Calculated properties

When unstrained CdSe (P63mc) is measured, the volume is 28.05 Å³/atom (diffraction). With PBEsol, we obtain for wurtzite CdSe (P63mc) (biaxial ε∥ = -0.8%, (11-20) plane) a volume per atom of 28.1 A^3/atom.
Calculations on InBPSb (Pmm2) with PBE yield a lowest Γ-point phonon frequency excluding acoustic modes (imaginary reported as negative) of 55.41 cm⁻¹.